compound & space group & system & experiment & method & remark & result \\
\hline
stannite copper cadmium tin selenide & - & point defect Ga_Sn, 1 in 4 & - & DFT-r2SCAN & doubtful: two programs disagree under PBEsol & length of lattice vector c 11.47 Å; relative variation of the volume per atom -1.724 % \\
HfZrGeTiO8 & I-4 & - & - & DFT-PBEsol & - & hole conductivity effective mass (directional harmonic mean) 2.046 m₀; arithmetic mean of the Voigt and Reuss shear moduli 50.17 GPa; isotropic Young's modulus in the Voigt–Reuss–Hill (VRH) scheme 139.9 GPa; C11 398.1 GPa; C12 183.6 GPa; C13 127.9 GPa \\
CrSiTe3 (chromium silicon telluride) & R-3 & - & ordered moment 2.8 μB (rhombohedral van der Waals layered, single crystal, for Cr, 2 K, isothermal magnetization) & DFT (LDA) & - & maximum local spin moment 3.494 μ_B \\
ordered AlP0.5Sb0.5 & R3m & (11-20)-oriented surface, 10.3 Å film & - & r²SCAN+D3(BJ) & - & surface formation energy 0.79 J/m^2 \\